First-principles data

## W2TiMoTe8 (P3m1), Bi substituting for Te (site 8 of 8), 1 in 24
LDA results
DOS within ~0.4 eV of EF: 0.392 states/eV per atom

## Mg2Hg3Zn2Te7 (P1)
r2SCAN+D3(BJ)-ATM results
theoretical largest Eg near the Fermi energy: 0.929 eV
theoretical occupied-unoccupied gap: 0.929 eV

## Fe5Si (P-3m1), (10-10) surface, 6.8 Å film
r2SCAN results
electron work function: 4.25 eV

## BeZnCd2SeTe3 (Cm)
r2SCAN results
heat of formation: -0.54 eV per atom

## In7Sn2 (P-31m)
MS-PBEl results
DOS within ~0.4 eV of EF: 0.487 states/eV per atom

## TaMoCo5Al (Amm2), neutral H interstitial defect (H_i), 32-atom host supercell
BEEF-vdW results
remark: doubtful: the cells may be in different spin or electronic states, so their differences needn't come from the stated change
DOS within ~0.4 eV of EF: 0.854 states/eV per atom

## D03 Fe3Ga
r2SCAN results
remark: doubtful: the average over energy may be far from the value at the Fermi level itself, and can even change the other way
DOS within ~0.4 eV of EF: 0.747 states/eV per atom

## Hf5RuRh4, (110)-cut slab, thickness ~9 Å, Cu replacing the outermost Rh atoms
PBEsol results
electron work function: 4.01 eV

## CaCo2Si2 (I4/mmm), (100) surface, 11.5 Å film
PBEsol results
average nearest-neighbor distance: 2.374 Å
slab thickness d between the centres of the outermost atoms: 9.821 Å
minimum nearest-neighbour distance: 2.186 Å

## MgLa2Y (P4mm), (110) surface, 7.8 Å film
r2SCAN results
DOS within ~0.2 eV of EF: 1.340 states/eV per atom

## Sr4GaBi (C2/c)
r2SCAN results
DOS within ~0.4 eV of EF: 0.645 states/eV per atom

## C54 titanium disilicide
r2SCAN results
lattice parameter along the a axis: 4.777 Å
b-axis length: 8.222 Å
c: 8.528 Å
observed: a = 4.8, b = 8.268, c = 8.552 Å (diffraction, on the paper's own axes)

## TaRh2 (P63/mmc), neutral Ta vacancy, 36-atom cell
r2SCAN results
mean radial displacement of the defect's first coordination shell (positive outward): -0.181 Å
largest host-atom relaxation distance: 1.369 Å

## Y6BS5 (C2/m)
r2SCAN results
average volume per atom: 21.1 Å³/atom

## Ca2AsH (P4/nmm)
r2SCAN results
theoretical VBM–CBM gap: 1.18 eV

## BaCaLa (P4/nmm), neutral La vacancy, 24-atom cell
r2SCAN+SOC results
DOS within ~0.4 eV of EF: 1.390 states/eV per atom